Formula & Space group & Functional & Atomic volume [Å3/atom] & experiment \\
\hline
dicesium selenide & Fdd2 & PET-OMAD-S (machine-learned potential) & 45.5 & - \\
MgSr$_2$Sb$_2$ & Cmc2$_1$ & PET-MAD-S 1.6+D3(BJ) (machine-learned potential) & 33.3 & - \\
ordered Rb$_{0.5}$K$_{0.5}$Au & Amm2 & PBEsol & 33.2 & - \\
cobalt aluminum fluoride (CoAlF6) & No. 148 & PET-OMat-S (machine-learned potential) & 11.9 & - \\
β-plumbic oxide & P4$_2$/mnm & SevenNet-l3i5 (machine-learned potential) & 14.7 & volume 13.87 Å³/atom (diffraction) \\
ZnCPN & Fdd2 & PET-OMAD-S (machine-learned potential) & 17.7 & - \\
Mo$_2$CuYO$_8$ & P$\bar{1}$ & PET-OMat-S (machine-learned potential) & 13.2 & Mo2CuYO8 (Pbca): volume 14.91 Å³/atom (diffraction) \\
AlAu$_2$Pd$_2$ & I4/mmm & LDA & 14.9 & - \\
SrGe2As2 & R-3m & r²SCAN+rVV10 & 23.7 & - \\
Mo$_{10}$Ta & C2/m & EAM (force field) & 15.8 & - \\
Al$_2$Ni$_3$Y & Cmmm & PBEsol & 14.5 & - \\
Sc$_3$Ca$_2$Se$_6$ & C2/m & SG4 & 23.5 & - \\